inverse Heusler Mn2CoGe in F-43m, -2.25% biaxial strain in the (001) plane by r²SCAN (remark: doubtful: the run may have ended in a false, metastable or unconverged electronic or spin state) → average of the two in-plane principal stresses (tension taken as positive) -0.177 GPa
trigonal VSeTe in P3m1 by rev-vdW-DF2 → DOS within ~0.2 eV of EF 0.701 states/eV per atom, near-EF spin polarization 9.18 %, highest spin magnetic moment among all atomic sites 1.019 μB
rhombohedral lanthanum chromite by GGA-PBEsol → ΔEf -2.90 eV atom⁻¹; vs lab value: LaCrO3 (Pnma): formation enthalpy -1536 kJ/mol (298.15 K, from solid-state cell emf measured at 875-1175 K)
tetragonal SrLa2Te2F4 in I4/mmm by PBEsol+D3 → mh* (harmonic average over directions) 0.416 m₀